| compound | space group | system | theory | remark | result | experiment |
|---|---|---|---|---|---|---|
| scandium lutetium aluminum oxide Sc₂LuAlO₆ | P6̄m2 | under 16 GPa | DFT (PBE) | - | computed band gap 3.46 eV | - |
| CuCrO2 | R-3m | - | r2SCAN meta-GGA | not the ground state | net magnetic moment μ 0.75 μB/atom | - |
| NaLiTaNbO6 | R3 | -2.4% biaxial strain in the (0001) plane, other dimensions held | DFT (PBE) | - | CBM effective mass 1.47 m_0 | - |
| germanium monoselenide | - | 2D slab, in-plane εxx = εyy = +1.5% | AM05 | without LO-TO splitting | highest optical phonon frequency at Γ 242 cm^-1 | - |
| copper cadmium phosphide Cu₂Cd₃P₁₀ | R3m | [11̄00] axis strained uniaxially by +0.5% | PET-OMat-S (machine-learned potential) | - | volume per atom 19.9 Å³ per atom | - |
| BAl3Sb4 | Pmm2 | at 1.5 GPa | optB88-vdW | - | volume per atom 26.3 Å³ per atom | - |
| In₄As₃P | P4̄3m | - | DFT (PBE) | - | E_form -0.24 eV per atom | - |
| K₂HCl | P4/mbm | - | DFT (PBE) | - | volume per atom 25.9 Å³ per atom | - |
| tantalum niobium vanadium carbide Ta₂NbVC₃ | R3m | under 5 GPa | DFT (PBEsol) | - | volume per atom 11.4 Å³ per atom | - |
| tellurium-I | - | under 1.5 GPa | PBE+D4 | - | volume per atom 30.8 Å³ per atom | Te (P3121) at ambient pressure: volume 33.99 Å³/atom (diffraction) |
| CsAsTe2 | P4/mbm | - | PET-MAD-S 1.6 (machine-learned potential) | - | volume per atom 39.7 Å³ per atom | - |
| W₃MoS₆Se₂ | P3m1 | [112̄0] axis strained uniaxially by +3% | rSCAN | - | computed band gap 0.53 eV | - |
| ZrTiO4 | P-4m2 | at 10 GPa | PET-OMat-S (machine-learned potential) | - | lowest optical-branch frequency at the BZ center (negative for an imaginary mode) -132.0 cm^-1 | - |
| platinum germanide Pt₂Ge | P6₃/mmc | lattice parameters set to Co₂Ge values | LAK | - | DOS near EF (about ±0.2 eV) 0.324 states/eV per atom | - |
| indium aluminum nitride InAlN₂ | P4̄m2 | - | PW91 | - | hole conductivity effective mass (directional harmonic mean) 0.355 m_0 | - |
| Si₅GeSb₈ | Pm | - | DFT (PBEsol) | - | E_form 0.39 eV per atom | - |
| lanthanum manganese iron oxide La₄MnFeO₈ | Cmmm | - | r2SCAN meta-GGA | - | net magnetic moment μ 0.07 μB/atom | - |
| yttrium aluminum nitride Y₂AlN₃ | Immm | - | DFT (PBEsol) | - | arithmetic mean of the Voigt and Reuss shear moduli 101.5 GPa; Young's modulus (Voigt–Reuss–Hill average) 256.2 GPa; Poisson's ratio νH in the Hill approximation 0.262; longitudinal sound velocity vl (polycrystalline) 7.600 km s⁻¹; aggregate shear-wave velocity VS 4.314 km s⁻¹ | - |
| scandium bismuth aluminum oxide Sc₂BiAlO₆ | R3 | - | DFT-LDA | - | computed Eg (direct) 2.507 eV | - |
| ruthenium chromium oxide Ru₂Cr₄O₁₁ | C2/m | - | PBE+U | - | E_form -1.53 eV per atom | - |
| Zn3Mn | Pm-3m | - | PET-OMat-S (machine-learned potential) | not the ground state; without LO-TO splitting | highest optical phonon frequency at Γ 253 cm^-1 | - |
| BaTeF₆ | Fdd2 | [010] axis strained uniaxially by -2% | PET-OMat-S (machine-learned potential) | - | E_strained − E_unstrained 1.114 meV atom⁻¹; σ_uniaxial (tensile > 0) -1.077 GPa | - |
| Ge₃SiO₈ | R3̄ | biaxial ε∥ = +1.2%, (0001) plane | DFT (PBEsol) | - | out-of-plane strain ε⊥ for the (0001) orientation -0.679 % | - |
| titanium nickel silicide Ti₃NiSi₄ | Pmc2₁ | biaxial ε∥ = -1%, (001) plane | DFT (PBE) | - | longest Si bond length in the first coordination shell 2.808 Å; out-of-plane strain ε⊥ for the (001) orientation 1.221 % | - |
| calcium subnitride | R3̄m | - | DFT-LDA | - | volume per atom 21.9 Å³ per atom | volume 24.02 Å³/atom (298 K, diffraction) |
| strontium hafnium zirconium oxide Sr₂HfZrO₆ | P4/mbm | biaxial ε∥ = +2.4%, (001) plane | PET-OMAD-S (machine-learned potential) | - | E_strained − E_unstrained 13.52 meV atom⁻¹; mean in-plane stress σ∥ (positive = tensile) 6.431 GPa | - |
| ReSeTe | P6̄m2 | - | PBE+D3(BJ) | - | volume per atom 21.6 Å³ per atom | - |
| In2AlSbAs2 | I-4m2 | -3% biaxial strain in the (001) plane | PET-OMat-S (machine-learned potential) | - | volume per atom 28.7 Å³ per atom | - |
| Ta9Co2S6 | P-62m | -0.75% biaxial strain in the (0001) plane | SevenNet-0 (machine-learned potential) | - | volume per atom 18.0 Å³ per atom | - |
| LuSi2NbO8 | I-4m2 | +1.5% biaxial strain in the (001) plane | DFT (PBE) | - | computed Eg (direct) 2.554 eV | - |
| lead tin titanium oxide Pb₃SnTi₂O₉ | P4/mmm | - | HSEsol | - | computed band gap 2.95 eV | - |
| Cs2Al2SO3 | R-3m | +1.5% biaxial strain in the (0001) plane | DFT (PBE) | - | volume per atom 21.4 Å³ per atom | - |